DFT results

crystal & symmetry & system & experiment & theory & remark & result \\
\hline
GaAl3AsSb3 & Amm2 & neutral H interstitial, 32-atom cell & - & hybrid DFT (HSE06) & - & calculated width of the largest electronic gap close to E_F 0.325 eV; calculated energy of the lowest unoccupied state relative to the highest occupied state 0.000 eV \\
monoclinic vanadia & P21/c & N_{O} center (site 3 of 3), x_N = 5% & undoped V2O5 (layered bulk V2O5, Pmmn): optical gap 2.35 eV (optical measurement from earlier literature) & HSE06+D3(BJ) & doubtful & calculated width of the largest electronic gap close to E_F 2.408 eV \\
monoclinic SnSi7C8 & C2 & neutral C_{Si} center (site 2 of 4), supercell of 48 atoms & - & hybrid DFT (HSE06) & - & calculated width of the largest electronic gap close to E_F 2.351 eV; calculated energy of the lowest unoccupied state relative to the highest occupied state 2.351 eV \\
monoclinic Mn4SnO8 & C2/m & neutral V_{O} center (site 1 of 3), supercell of 26 atoms & - & hybrid DFT (HSE06) & not the ground state & calculated width of the largest electronic gap close to E_F 2.117 eV; calculated energy of the lowest unoccupied state relative to the highest occupied state 2.117 eV; total spin moment per cell 32 μB; largest on-site spin moment 3.538 μB \\
Mg2Ga3AlO8 & C2/m & - & - & HLE17 & - & calculated width of the largest electronic gap close to E_F 3.878 eV; calculated energy of the lowest unoccupied state relative to the highest occupied state 3.878 eV \\
trigonal Hg2ZnTe3 & P3m1 & In_{Hg} center (site 1 of 2), 1/8 substitution & - & hybrid DFT (HSE06) & - & calculated width of the largest electronic gap close to E_F 0.361 eV; calculated energy of the lowest unoccupied state relative to the highest occupied state 0.000 eV \\
trigonal MgZnO2 & P3m1 & Al_{Zn} center, 1/9 substitution & Mg0.5Zn0.5O (alloy): band gap 4.5 eV (film, metastable solid solution) & DFT (r2SCAN) & - & calculated width of the largest electronic gap close to E_F 2.391 eV; calculated energy of the lowest unoccupied state relative to the highest occupied state 0.000 eV \\
Fr3Cu3As2 & R-3m & S substituting for As, 1 in 8 & - & hybrid DFT (HSE06) & - & calculated width of the largest electronic gap close to E_F 1.640 eV; calculated energy of the lowest unoccupied state relative to the highest occupied state 0.000 eV \\